Calculated properties

crystal  space group  case  theory  remark  result  measured
Y7LuC3N  R3m  at 4.5 GPa  PBEsol  -  atomic volume 20.2 Å3/atom  -
In3AlP3As  Cm  +2.4% biaxial strain in the (010) plane  r2SCAN  -  atomic volume 25.7 Å3/atom  -
NaBa3Ta2O9  P-3m1  +5.4% shear strain between [1-100] and [11-20]  PBEsol  -  DOS near EF (about ±0.4 eV) 0.646 states/eV per atom; strain-induced change in total energy 7.744 meV per atom; shear stress τ 3.203 GPa  -
Y₂ZrN₃  P-3m1  -  mBEEF  -  atomic volume 13.6 Å3/atom  -
Pb₂HfTiO₆  Fm-3m  -  PBEsol  -  theoretical minimum direct energy gap 2.458 eV  -
WCuRu3  Cm  -  r2SCAN  -  DOS near EF (about ±0.2 eV) 0.753 states/eV per atom  -
Co₇In  Fm-3m  at 5 GPa  PBEsol+DMFT  -  maximum PM-phase persistent d-shell moment 0.751 μ_B; largest instantaneous d-electron local moment 1.645 μ_B; effective mass enhancement 2.145  -
C₅H₉NO₃S  P1  at 3 GPa  r2SCAN+D3(BJ)  -  theoretical electronic band gap 4.38 eV  -
niobium subcarbide  P-3m1  -  MS-PBEl  -  atomic volume 14.0 Å3/atom  -
Ca2Co2CuO5  Amm2  -  PBEsol  -  largest single-site spin moment (m_max) 1.460 μ_B  -
FePdNi  Imm2  -  EAM (force field)  -  VRH shear modulus G 44.85 GPa; VRH-averaged elastic modulus E 122.8 GPa; structural energy difference relative to the Amm2 form 0.93 meV per atom; Poisson's ratio (Voigt–Reuss–Hill average) 0.369; longitudinal acoustic velocity (polycrystalline average) 4.721 km s⁻¹; transverse sound velocity vt of the polycrystalline aggregate 2.152 km s⁻¹  -
UCo2Ni2Sn  Imm2  +3.6% biaxial strain in the (100) plane  HSE06  doubtful: the average over energy may be far from the value at the Fermi level itself, and can even change the other way  DOS near EF (about ±0.2 eV) 0.635 states/eV per atom  -
In₂CrO₆  I-42m  lattice parameters set to In₂MoO₆ values  r2SCAN  -  VRH shear modulus G 40.42 GPa; VRH-averaged elastic modulus E 109.0 GPa; elastic stiffness c11 170.0 GPa; elastic stiffness c12 110.9 GPa; elastic stiffness c13 77.01 GPa  -
antimony pentachloride  P2₁/c  -  r2SCAN+D3(BJ)  -  wavenumber of the lowest-lying optical phonon at the Brillouin zone centre (negative if imaginary) 19.76 1/cm  -
Y2Pt6Al  C2/m  +0.75% biaxial strain in the (001) plane  r2SCAN  -  atomic volume 18.1 Å3/atom  -
Ni₂Fe₂Co₃  R3m  -  r2SCAN  -  total magnetic moment per atom 1.76 μ_B/atom  -
Ir₂Co  C2/m  -  PBEsol  doubtful: two programs disagree under PBEsol  total magnetic moment per atom 0.55 μ_B/atom  -
Zr₅Cu₃  P4/mmm  +1.5% isotropic strain within the (001) plane  EAM (force field)  -  strain-induced change in total energy 3.446 meV per atom; average in-plane normal stress (+ tensile, − compressive) 1.850 GPa  -
Sn₄GeSi₃  P3m1  -  WC  -  DOS near EF (about ±0.2 eV) 0.260 states/eV per atom  -
δ-vanadium oxyphosphate  -  under uniaxial strain of +2% in the [001] direction  WC  -  atomic volume 12.4 Å3/atom  unstrained VPO5 (Pnma): volume = 11.87 Å³/atom (diffraction)
Hg₃S₂Se  P6₃mc  +3% isotropic strain within the (0001) plane  r2SCAN  -  unit-cell parameter a 4.385 Å; lattice parameter c 20.36 Å; mass density 7.298 g cm⁻³; avg. NN distance rNN 2.618 Å; smallest first-neighbour distance of sulfur 2.598 Å; longest S–X distance (X = first-shell neighbor) 2.626 Å  -
GaAl6Sb4As3  R3m  -  evGW0@r2SCAN  -  theoretical minimum direct energy gap 1.317 eV  -
HgZnTe₂  P3m1  -  PBEsol  -  atomic volume 31.2 Å3/atom  -
HfZr₂SiO₈  Immm  -  r2SCAN  -  hole conductivity effective mass (directional harmonic mean) 1.725 m0  -
CuBi2PbO6  R3  -  PBEsol  -  mass density 9.406 g cm⁻³; avg. NN distance rNN 2.125 Å; unit-cell parameter a 5.773 Å; lattice parameter c 28.80 Å; Cu-site bond length averaged over the 6 nearest neighbours 2.051 Å  -
Ca₄SbBr₅  C2/m  -  HSE06  -  unit-cell parameter a 18.72 Å; lattice constant b 4.377 Å; lattice parameter c 8.639 Å; mass density 3.305 g cm⁻³; avg. NN distance rNN 2.970 Å; β (conventional cell) 104.6 degrees  -
Rb₂PbHfSe₄  P2/m  lattice parameters set to K₂PbHfSe₄ values  PBEsol  -  theoretical minimum direct energy gap 0.535 eV  -
In2AlPAs2  P3m1  at 1.5 GPa  r2SCAN  -  atomic volume 25.1 Å3/atom  -
BaSr₃O₈  Fmmm  under uniaxial strain of -2% in the [001] direction  evGW0@PBEsol  -  theoretical electronic band gap 5.24 eV  -
cubic potassium hexachlorostannate(IV)  -  under uniaxial strain of -2.25% in the [110] direction, other dimensions fixed  PET-MAD-S 1.6 (machine-learned potential)  -  strain-induced change in total energy 1.497 meV per atom; uniaxial tensile stress (negative in compression) -0.836 GPa  -
SrV2O5  Pmmn  -  HISS  -  theoretical electronic band gap 4.63 eV  -
Nb₄CuTe₈  F-43m  -  LDA  doubtful: it includes the strain energy of another functional's geometry  formation energy from the elements -0.35 eV/atom  -